{"formula": "Mg2SnSiN4", "sg": "I-4", "xc": "GGA-PBE", "volume [Å³ per atom]": 12.7}
{"formula": "cubic CuRu2", "sg": "Fm-3m, #225", "xc": "GGA-PBEsol", "volume [Å³ per atom]": 14.5}
{"formula": "rhombohedral NiRu", "sg": "R-3m, #166", "case": "+0.75% biaxial strain parallel to (0001)", "xc": "GGA-PBE", "volume [Å³ per atom]": 12.6}
{"formula": "orthorhombic ZnCd4Te5", "sg": "Imm2, #44", "case": "under biaxial strain of -4.5% in the (001) plane, other dimensions fixed", "xc": "GGA-PBE", "electron effective mass [electron masses]": 0.07}
{"formula": "Hg3CdS2Te2", "sg": "P4/mmm", "case": "at 3 GPa", "xc": "GGA-PBE", "volume [Å³ per atom]": 24.4}
{"formula": "rhombohedral AlPb", "sg": "R-3m, #166", "xc": "GGA-PBE", "volume [Å³ per atom]": 25.8}
{"formula": "monoclinic Zr2BiKO6", "sg": "C2/m, #12", "xc": "GGA-PBE", "remark": "without LO-TO splitting", "highest zone-center phonon [cm⁻¹]": 735}
{"formula": "tetragonal BaTe3", "sg": "P-421m, #113", "case": "uniaxial strain ε = +1.2% along [100]", "xc": "GGA-PBEsol", "lattice constant c [Å]": 4.245, "density [g/cm³]": 6.451, "mean distance to the nearest neighbour [Å]": 3.141, "longest distance from Te to its first shell of neighbours [Å]": 3.066, "mean transverse strain [%]": -0.399, "observed": "unstrained BaTe3 (P-421m): a = 7.915, c = 4.43 Å"}
{"formula": "rhombohedral In2Sc2YN5", "sg": "R-3m, #166", "case": "-0.5% biaxial strain parallel to (11-20)", "xc": "GGA-PBEsol", "remark": "doubtful", "electron effective mass [electron masses]": 0.57}
{"formula": "monoclinic Bi4LaMg4Na", "sg": "P2/m, #10", "xc": "DFT-LDA", "hole mass (harmonic mean over directions) [m_e]": 0.288}
{"formula": "trigonal CuNiMo", "sg": "P3m1, #156", "xc": "GGA-PBEsol", "remark": "doubtful: it includes the strain energy of another functional's geometry", "formation energy [eV per atom]": 0.21}
{"formula": "monoclinic Al8P3As5", "sg": "Pm, #6", "case": "uniaxial strain ε = -2.4% along [001]", "xc": "GGA-PBEsol", "hole mass (harmonic mean over directions) [m_e]": 0.282, "energy relative to the unstrained cell [meV/atom]": 5.161, "uniaxial stress, positive in tension [GPa]": -3.086}
{"formula": "rhombohedral AlIn2ScO6", "sg": "R3, #146", "xc": "GGA-PBE", "electron effective mass [electron masses]": 0.31}
{"formula": "β-Si3N4", "sg": "P63/m, #176", "xc": "r2SCAN meta-GGA", "volume [Å³ per atom]": 10.4, "observed": "volume = 10.40 Å³/atom (295 K, diffraction)"}
{"formula": "monoclinic TiSrGeO5", "sg": "P21/c, #14", "case": "under biaxial strain of +2.4% in the (001) plane, other dimensions fixed", "xc": "GGA-PBEsol", "remark": "doubtful", "hole mass (harmonic mean over directions) [m_e]": 2.558}
{"formula": "orthorhombic Sn2GeSiO8", "sg": "Cmmm, #65", "case": "uniaxial strain ε = +1.2% along [001]", "xc": "GGA-PBEsol", "lattice constant a [Å]": 6.328, "lattice constant b [Å]": 6.474, "lattice constant c [Å]": 6.095, "density [g/cm³]": 6.200, "mean distance to the nearest neighbour [Å]": 1.866, "shortest distance from Ge to its first shell of neighbours [Å]": 1.850}